Compound & Space group & System & Method & Remark & Cell volume per atom [A^3/atom] & lab value \\
\hline
Ag₃AlGa₂S₆ & P31m & P31m order with 33% unlike pairs & DFT (r2SCAN) & - & 18.7 & - \\
Mg3CdO4 & Cmmm & - & PET-OMat-S (machine-learned potential) & - & 10.8 & - \\
NaCl-type yttrium monoselenide & - & - & DFT (PBEsol) & - & 23.0 & volume 23.19 Å³/atom (diffraction) \\
RuO₄ (ruthenium tetroxide) & C2/c & - & rev-vdW-DF2 & - & 15.3 & - \\
Ti₃Te₄ & R3̄ & - & DFT (r2SCAN) & - & 28.8 & - \\
BAl4NAs4 & Imm2 & - & SevenNet-0 (machine-learned potential) & - & 18.7 & - \\
W2RuPt & P4/mmm & - & HSE03 & - & 14.8 & - \\
NbWZr₂S₈ & P3m1 & - & GFN1-xTB (tight binding) & doubtful: it relaxed to a cell whose proportions differ from the given one's by over 8% & 19.1 & - \\
MoNb₂WSe₈ & Pmm2 & - & HSE06+D3(BJ) & - & 19.6 & - \\
CaLaPt₂Ni₆B₂ & P6/mmm & +1% biaxial strain in the (0001) plane & DFT (PBEsol) & - & 13.4 & - \\
SiGe & P4₁22 & - & DFT (PBEsol) & - & 21.3 & - \\
CaLaAuCu & F4̄3m & - & DFT (PBEsol) & - & 23.5 & - \\
C40 chromium disilicide & P6₂22 & -0.5% uniaxial strain along [0001] & SevenNet-l3i5 (machine-learned potential) & - & 11.9 & unstrained CrSi2 (P6422): volume 12.02 Å³/atom (diffraction) \\
Ni₃Cu₅ & P4mm & -1% uniaxial strain along [110] & EAM (force field) & - & 11.6 & - \\
Mn₃Ir & I4/mmm & -1.2% biaxial strain in the (001) plane & MACE-MPA-0 (machine-learned potential) & - & 12.0 & - \\
BaSr₂Ca₃ & P4/mmm & +1% biaxial strain in the (100) plane & DFT (PBEsol) & - & 47.0 & - \\
NaPuCO₅ & P6₃/mmc & +3.6% biaxial strain in the (11-20) plane & DFT (PBEsol) & - & 13.4 & - \\
TiRh₄Zn₂Ge & P4/mmm & - & DFT (PBEsol) & - & 13.4 & - \\
Au7Cu & I4/mmm & - & SevenNet-l3i5 (machine-learned potential) & - & 17.4 & - \\
Al₂In₆P₂Sb₅As & Cm & - & DFT (PBEsol) & - & 29.9 & - \\
La4RuNi3 & Pmm2 & - & HSEsol & doubtful: it relaxed to a cell whose proportions differ from the given one's by over 8% & 21.9 & - \\
Ni₃Pd₃InSn & Pm & +2% biaxial strain in the (010) plane & DFT (r2SCAN) & - & 14.8 & - \\
TaAl5 & R32 & - & DFT-LDA & - & 15.7 & - \\
PbCO₃ (lead carbonate) & R32 & - & hybrid DFT (HSE06) & - & 15.1 & PbCO3 (Pnma): volume 13.50 Å³/atom (diffraction) \\